{"compound": "Ca2GdMg2", "space_group": "I4/mmm", "method": "PBE", "volume [Å³ per atom]": 32.2}
{"compound": "YCuAs2", "space_group": "P4/nmm", "method": "r2SCAN", "theoretical band gap [eV]": 0.00}
{"compound": "NiRuCl6", "space_group": "P312", "method": "r²SCAN+U", "energy of formation [eV per atom]": -0.83}
{"compound": "LaFe2Ni3", "space_group": "Cmmm", "method": "r2SCAN", "density [g/cm³]": 7.91, "cohesive energy [eV/atom]": 4.66, "states at Fermi level [per eV per atom]": 0.666}
{"compound": "Li2MoO4", "space_group": "I-4", "method": "r2SCAN", "energy of formation [eV per atom]": -2.27, "observed": "Li2MoO4 (R-3): formation enthalpy = -2.251 eV/atom (298.15 K, National Bureau of Standards evaluation of thermochemical measurements)"}
{"compound": "HeCoF3", "space_group": "P4/mbm", "method": "HSE06", "largest atomic moment [μB]": 3.17, "magnetisation [T]": 0.00, "lead of parallel spins over the best other order [meV per magnetic atom]": -179}
{"compound": "alumotantite (AlTaO4)", "method": "r2SCAN", "energy of formation [eV per atom]": -3.21}
{"compound": "MgZnOS", "space_group": "P63mc", "method": "r²SCANh", "theoretical band gap [eV]": 2.68}
{"compound": "NaAg2SI", "space_group": "Fmm2", "method": "r²SCAN+rVV10", "density [g/cm³]": 5.52, "energy above competing phases [meV/atom]": 59, "cohesive energy [eV/atom]": 2.99}
{"compound": "Ra3BaCo4O12", "space_group": "Pmm2", "method": "r²SCAN+U", "remark": "the magnetic order is undecided", "net moment [μB per atom]": 0.00}
{"compound": "KBiTi2O6", "space_group": "I4mm", "method": "HSE06", "net moment [μB per atom]": 0.00}
{"compound": "Tl2Cu2ZrTe4", "space_group": "C222", "system": "treated as non-magnetic", "method": "r2SCAN", "energy of formation [eV per atom]": -0.51}